- monoclinic zirconia (P2$_1$/c, #14): HSE06@PBE theoretical band gap 5.6 eV; vs lab value: band gap 5.5 eV
- hieratite (potassium hexafluorosilicate), uniaxial [111] strain of -1.5%: HSEsol theoretical band gap 9.8 eV; vs lab value: unstrained K2SiF6 (Fm-3m): optical gap 9.6 eV (powder, 7.3 K, exciton peak in synchrotron VUV luminescence excitation spectrum)
- Al$_3$P$_2$Sb (P3m1, #156): DFT-HSE06 theoretical band gap 0.9 eV
- gallium arsenide: GW (G0W0@PBE) theoretical band gap 1.0 eV; vs lab value: band gap 1.35 eV (cubic)
- TaSn$_2$S$_3$Se$_3$ (P3m1, #156), lattice fixed to that of VSn$_2$S$_3$Se$_3$: DFT-r2SCAN theoretical band gap 0.0 eV
- Nb$_4$AlC$_3$ MAX phase, under 8 GPa: DFT-PBEsol theoretical band gap 0.0 eV; vs lab value: Nb4AlC3 (Ti4AlN3 type, P63/mmc) at ambient pressure: band gap 0 eV (metallic, no gap)
- AuSn$_8$Sb (C222, #21): LAK theoretical band gap 0.0 eV
- MgMnF$_4$ (Cmmm, #65), uniaxial [010] strain of +1%: DFT-HSE06 theoretical band gap 5.1 eV
- GaB$_3$N$_3$As (Pmm2, #25): HSE06@PBE theoretical band gap 1.8 eV
- ordered Zr$_{0.5}$Ti$_{0.5}$Si$_2$ (F222, #22): LDA (VWN) theoretical band gap 0.0 eV
- ZrSSe, free-standing 2D crystal: RPBE theoretical band gap 0.8 eV
- hexagonal sodium antimonide (P6$_3$/mmc, #194): HSEsol theoretical band gap 1.0 eV; vs lab value: band gap 1.1 eV (hexagonal, n-type photocathode)
- CdHg$_2$Te$_3$ (C2, #5): HSE06@PBE theoretical band gap 0.8 eV
- ordered Sc$_{0.25}$Ga$_{0.25}$Al$_{0.5}$N (P4/mmm, #123): DFT-PBEsol theoretical band gap 0.7 eV
- PbSrTi$_2$O$_6$ (P4/mmm, #123): DFT-PBE theoretical band gap 1.5 eV; vs lab value: Pb0.5Sr0.5TiO3 (alloy): optical gap 3.55 eV (film)
- ordered In$_{0.5}$Al$_{0.25}$Ga$_{0.25}$S$_{0.25}$Se$_{0.75}$ (P3m1, #156), uniaxial [1$\bar{1}$00] strain of -0.8%: DFT (LDA) theoretical band gap 0.5 eV
- α-mercury sulfide: rev-vdW-DF2 theoretical band gap 1.2 eV; vs lab value: band gap 2.0 eV
- ordered Sn$_{0.2}$Si$_{0.8}$C (Cm, #8): GLLB-SC theoretical band gap 2.1 eV
- α-cristobalite silica (P4$_1$2$_1$2, #92), uniaxial [001] strain of -1%: DFT-PBEsol theoretical band gap 5.6 eV; vs lab value: unstrained SiO2 (quartz, P3121): band gap 9.0 eV (approximate)
- Pb2CuTeO6 (I4/m): DFT-r2SCAN theoretical band gap 1.0 eV
- ordered Ba$_{0.5}$Sr$_{0.5}$TiO$_3$ (R3m, #160), +2% equibiaxial strain in (0001): r²SCANh theoretical band gap 3.5 eV; vs lab value: Ba0.5Sr0.5TiO3 (alloy, Pm-3m): optical gap 3.05 eV (film, spin-coated at 5500 rpm on Si(100), annealed 850 C, reflectance Tauc plot)
- B$_6$N$_5$As (R32, #155), under 1.5 GPa: HSE06@PBE theoretical band gap 2.4 eV
- NbNO (I4$_1$md, #109): HSE06@PBE theoretical band gap 2.5 eV; vs lab value: NbNO (P21/c): band gap 2.1 eV (film)
- lithium bifluoride (R$\bar{3}$m, #166): PBEsol+D3(BJ) theoretical band gap 8.1 eV
- IrCo2Si6 (Immm): DFT-PBE theoretical band gap 0.0 eV
- TiSnS$_2$Se$_2$, free-standing 2D crystal: rev-vdW-DF2 theoretical band gap 0.0 eV
- In$_2$AlAsSb$_2$ (Imm2, #44), (001) in-plane biaxial strain of -4.5%, no out-of-plane cell relaxation: B3LYP theoretical band gap 1.1 eV
- GaAl$_2$N$_3$ (P3m1, #156), +4.5% [11$\bar{2}$0]/[1$\bar{1}$00] shear strain: DFT-PBEsol theoretical band gap 2.7 eV; vs lab value: GaAl2N3 (alloy, P63mc): band gap 4.87 eV (film, optical transmittance and reflectance)
- Ti$_4$IrAg$_3$ (P4/mmm, #123): WC theoretical band gap 0.0 eV
- TaMoTe$_4$ (P$\bar{6}$m2, #187), (0001) in-plane biaxial strain of +2.4%, no out-of-plane cell relaxation: DFT-PBE theoretical band gap 0.0 eV
- Ba2LaRuO6 (P-1), at 5 GPa: HSE06@PBE theoretical band gap 2.1 eV
- Ti$_4$Si$_3$C (Fmmm, #69): DFT-PBE theoretical band gap 0.0 eV